## (1 1 0) Ni4PtFeMn4 surface (P4mm), 6.1 Å film
r2SCAN meta-GGA results
work function: 4.55 eV

## Rh2Mo (Pnma), Pt-on-Rh substitution (site 1 of 2), 1 in 16
BEEF-vdW results
density of electronic states g(E) within roughly 0.4 eV on either side of the Fermi level: 0.737 states/eV per atom

## stishovite (SiO2) (P4_2/mnm), Li-on-Si substitution, 1 in 8
SCAN+rVV10 results
remark: doubtful: the moment doesn't fit the electron count, so bands are partly filled on this k-mesh
theoretical largest spacing between adjacent energy levels near the Fermi level: 5.909 eV
theoretical HOMO-LUMO gap: 0.000 eV
expt.: undoped SiO2 (P42/mnm): optical gap 8.75 eV (single crystal, 290 K, optical absorption threshold)

## (1 1 0) Pd5Zr3 surface (P4/mmm), 4.9 Å film
PET-MAD-S 1.6 (machine-learned potential) results
surface energy: 1.56 J/m^2